SCAN gives HfZrNbN<sub>3</sub> (space group P-3m1) (P-3m1 order with 33% unlike pairs) a density of states N(E) averaged over approximately E<sub>F</sub> ± 0.4 eV of 0.341 states/eV per atom.
revTPSS gives CoCu (space group P3m1) a density of states N(E) averaged over approximately E<sub>F</sub> ± 0.2 eV of 0.493 states/eV per atom, an avg. Fermi velocity v<sub>F</sub> of 5.097 10⁵ m/s, a spin polarisation in the vicinity of the Fermi level of -37.59 % and a largest local spin magnetic moment μ<sub>spin</sub> of 1.625 Bohr magnetons.
PBE predicts that W<sub>3</sub>MoGeSi<sub>7</sub> (space group Imm2) has a density of states N(E) averaged over approximately E<sub>F</sub> ± 0.4 eV of 0.143 states/eV per atom.
LAK gives a two-dimensional (2D) nanosheet of PbSnO<sub>2</sub> (remark: doubtful) an ionization potential of 5.96 eV.
PBE predicts that Al<sub>4</sub>P<sub>2</sub>AsSb (space group Pmm2) has a mass per unit volume of 3.224 g/cm3, an average nearest-neighbor distance of 2.461 Å, a unit cell dimension a of 4.058 Å, a b of 4.059 Å, a c-axis length of 11.46 Å and an average of the 4 shortest interatomic distances from the Al site of 2.486 Å.
r2SCAN+rVV10 gives ZrMoSe<sub>3</sub>Te (space group P3m1) (-0.8% biaxial strain in the (0001) plane) a density of states N(E) averaged over approximately E<sub>F</sub> ± 0.2 eV of 0.359 states/eV per atom, a strain-induced change in total energy of 1.030 meV per atom and a mean biaxial stress (tension positive) of -0.904 GPa.
HSE06 gives CePbAl<sub>2</sub>O<sub>6</sub> (space group R32) (-3.6% biaxial strain in the (0001) plane, other dimensions held) (remark: doubtful: the step to a band edge, which was taken from another method's bands, may not hold here) a theoretical energy gap of 1.10 eV.
rev-vdW-DF2 gives MgGeTe<sub>3</sub> (space group Pm) (+1.2% biaxial strain in the (001) plane) a maximum first-shell bond length around tellurium of 3.214 Å and a lattice strain Δd/d<sub>0</sub> of the (001) planes of -1.050 %.
r2SCAN gives ScTiGa<sub>2</sub> (space group Pmm2) (remark: doubtful: it includes the strain energy of another functional's geometry) a formation energy per atom of -0.30 eV per atom.
PBE gives AgAuHgSiS4 (space group I-4) a m<sub>e</sub>* of 0.09 mₑ.
PET-MAD-S 1.6 (machine-learned potential) predicts that NaCl-type scandium monophosphide (remark: without LO-TO splitting) has a highest optical phonon frequency at Γ of 291 1/cm.
PET-OMat-S (machine-learned potential) gives Fe<sub>2</sub>MnPtNi<sub>4</sub> (space group Pmm2) (remark: not the ground state) a lowest optical-branch frequency at the BZ center (negative for an imaginary mode) of 108.6 1/cm.
PBE predicts that CaSb2O6 (space group Fm-3m) has a V/N of 13.4 Å^3/atom. In experiments on CaSb2O6 (P-31m), the volume is 13.27 Å³/atom (294 K, diffraction).
r2SCAN gives WMoO<sub>6</sub> (space group P4/mmm) (at 3 GPa) a V/N of 13.5 Å^3/atom.
r2SCAN predicts that fluorite-type cobalt disilicide (+3% uniaxial strain along [110]) has a theoretical energy gap of 0.00 eV.
LAK gives hafnium zirconate (HfZrO<sub>4</sub>) (space group Cmmm) a theoretical E<sub>g</sub> (direct) of 4.311 eV.